Fe3Co2Ni [P-3m1] by DFT-PBE → formation energy 0.0 eV/atom
Ba2TaSnO6 [P4/mmm], +2.4% biaxial strain in the (100) plane by DFT-PBEsol → density of states within about 0.2 eV of the Fermi level 0.092 states/eV per atom, energy relative to the unstrained cell 13.97 meV/atom, mean in-plane stress, positive in tension 6.311 GPa
ordered FeS0.5Se0.5 [P2_1/m] by DFT-PBEsol → mean distance from the Fe site to its 6 nearest neighbours 2.430 Å
MgCdSn2O6 [R3] by DFT-PBEsol → static dielectric constant 12
LiAuCuIn [F-43m] by PET-OMat-S (machine-learned potential) → lowest optical phonon at the zone centre (negative if imaginary) 89.34 cm⁻¹
CoPt2Si6 [I4/mmm], at the lattice parameters of CoNi2Si6 by SCAN → density of states within about 0.2 eV of the Fermi level 0.121 states/eV per atom
N-phase NaNbO3 by DFT (LDA) → theoretical smallest direct gap 2.578 eV [expt.: NaNbO3 (Pbcm): smallest direct gap = 4.45 eV (295 K, spectroscopic ellipsometry)]
WCo7 [Pmm2], +1.5% equibiaxial strain in (100) by PET-OMat-S (machine-learned potential) → volume 12 Å³/atom
Ta2NbN3 [Pmc21] by DFT-r2SCAN (remark: doubtful: it includes the strain energy of another functional's geometry) → formation energy -1.4 eV/atom
LiY3Pd2Cd2 [R-3m] by revPBE → volume 24 Å³/atom
GeCSi2O8 [C2] by DFT-PBE → hole mass (harmonic mean over directions) 2.790 m_e
NiCu2 [I4/mmm], -0.8% equibiaxial strain in (001) by MEAM (force field) (remark: without LO-TO splitting) → highest zone-center phonon 243 cm-1